Simulation summary

Formula	Space group	Case	Method	Result	measured
Cs4KCuO2Te	P4/mmm	-	DFT (PBEsol)	lowest optical phonon at the zone centre (negative if imaginary) 22.05 cm⁻¹	-
Ru	-	-	GW (G0W0 from PBE)	density of states within about 0.2 eV of the Fermi level 0.754 states/eV per atom	-
Cs2H4AsPO8	C2	-	hybrid DFT (HSE06)	calculated smallest direct gap 6.336 eV	-
β-TeO2	Pbca	at a pressure of 8 GPa	PBEsol+D3(BJ)	calculated band gap 2.1 eV	TeO2 (Pbca) at ambient pressure: optical gap = 3.7 eV (optical absorption)